Calculated properties

Calculations on C6H22N2O6P2 (space group P21/c) with PBE0 yield a calculated minimum direct energy gap of 9.029 eV.
With LDA, we obtain for C14H4Br10 (space group P-1) a calculated minimum direct energy gap of 2.589 eV.
With optB88-vdW, we obtain for Ga4P3Bi (space group I-42m) a calculated minimum direct energy gap of 0.508 eV.
With GW (G0W0 from HSE06), we obtain for Cs2AgInCl6 double perovskite (space group Fm-3m) a calculated minimum direct energy gap of 3.123 eV.
With PBEsol, we obtain for Sc5InN6 (space group P4/mmm) (remark: doubtful: the gap is so narrow that the bands may be crossed or inverted) a calculated minimum direct energy gap of 0.067 eV.
Experimentally, unstrained Hf3N4 (I-43d) has a band gap of 2.05 eV (soft X-ray absorption and emission spectroscopy). With MGGAC, we obtain for cubic Hf3N4 (space group I-43d) (-1.2% uniaxial strain along [111]) a calculated minimum direct energy gap of 1.575 eV.
With B3PW91, we obtain for hemusite (Cu6SnMoS8) (+5.4% [110]/[001] shear strain) a calculated minimum direct energy gap of 2.053 eV.
Calculations on Fe2TeSeS2 (space group Pm) with HSE06 (remark: doubtful) yield a calculated minimum direct energy gap of 0.529 eV.
Calculations on CH3Cl3Sn (space group Pnma) (external pressure of 6 GPa) with rVV10 yield a calculated minimum direct energy gap of 3.066 eV.
Measurements on Cu2CdGeSe4 (tetragonal stannite, I-42m) find a band gap of 1.2 eV (single crystal, 300 K, optical absorption). With r2SCAN, we obtain for kesterite Cu2CdGeSe4 (space group I-4) a calculated minimum direct energy gap of 0.155 eV.
With B3LYP, we obtain for CdHgZn4Se6 (space group P3m1) a calculated minimum direct energy gap of 1.300 eV.
Calculations on Rb2SnH5F (space group I4mm) (+2.25% strain along the [100] axis, no transverse cell relaxation) with LDA yield a calculated minimum direct energy gap of 1.768 eV.
Calculations on CaGa2Se2Te2 (space group Cccm) (+2.4% biaxial strain in the (001) plane) with r2SCAN yield a calculated minimum direct energy gap of 1.375 eV.
Calculations on Na3BiAs6Se12 (space group P-3) with r2SCANh yield a calculated minimum direct energy gap of 2.024 eV.
With r2SCAN, we obtain for In4Se5S3 (space group Cm) (Cm ordered phase, 52% dissimilar pairs) a calculated minimum direct energy gap of 0.601 eV.
Calculations on Y3ScO6 (space group R3) (+1.6% uniaxial strain along [0001]) with revM11 yield a calculated minimum direct energy gap of 11.78 eV.
Calculations on C14H12N2Se4 (space group P-1) (external pressure of 2 GPa) with r2SCAN+D4 yield a calculated minimum direct energy gap of 0.616 eV.
Calculations on C20H17N3O3 (space group P1) (external pressure of 2 GPa) with HSE06+D3 yield a calculated minimum direct energy gap of 4.211 eV.
Calculations on Mg3BeZn2S6 (space group Cm) with evGW@r2SCAN yield a calculated minimum direct energy gap of 5.252 eV.
When SrHfO3 (Pnma) is measured, the band gap is 6.1 eV (film, spectroscopic ellipsometry). Calculations on SrHfO3 (space group R-3c) with DD-RSH-CAM yield a calculated minimum direct energy gap of 7.057 eV.
With r2SCAN, we obtain for Ag3Cd2AsO6 (space group C2/m) (+1.2% [010]/[100] shear strain) a calculated minimum direct energy gap of 0.482 eV.
Calculations on La2SiO5 (space group C2/c) (+3% (001) biaxial strain) with HSE12s yield a calculated minimum direct energy gap of 5.759 eV and a directional harmonic mean hole mass ⟨1/m_h*⟩⁻¹ of 2.018 m₀.
With HSE06+D3, we obtain for CaAgTeCl (space group R-3m) a calculated minimum direct energy gap of 2.606 eV and a directional harmonic mean hole mass ⟨1/m_h*⟩⁻¹ of 0.514 m₀.
With r2SCAN, we obtain for cubic K2SnCl6 (space group Fm-3m) a calculated minimum direct energy gap of 2.987 eV.
Experiment gives HgCl2 (Pnma) an optical gap of 4.45 eV (300 K, optical absorption edge). With GW (G0W0 from PBEsol), we obtain for HgCl2 (space group P-3m1) a calculated minimum direct energy gap of 3.589 eV.
With GW (G0W0 from HSE06), we obtain for TiSn3S7Se (space group R3m) (uniaxial strain ∥ [0001]: +1%) a calculated minimum direct energy gap of 1.698 eV.
Calculations on Lu2Si2Se7 (space group C2/m) with r2SCAN50 yield a calculated minimum direct energy gap of 4.350 eV.
Calculations on Mg3ZnPb2S4Se2 (space group P1) (+0.75% biaxial strain in the (001) plane) with PBEsol yield a calculated minimum direct energy gap of 1.988 eV.
With B1WC, we obtain for In6AlGaAs8 (space group Amm2) (at the lattice parameters of In6AlGaSb8) a calculated minimum direct energy gap of 0.368 eV.
With LDA, we obtain for BaSrAgSb (space group F-43m) (remark: doubtful: the gap is so narrow that the bands may be crossed or inverted) a calculated minimum direct energy gap of 0.531 eV.
With HSE06, we obtain for SrMg2Sb2O8 (space group R-3) a calculated minimum direct energy gap of 3.899 eV and a directional harmonic mean hole mass ⟨1/m_h*⟩⁻¹ of 2.671 m₀.
With PBE0-1/3, we obtain for BeCAs2 (space group I-42d) a calculated minimum direct energy gap of 1.219 eV.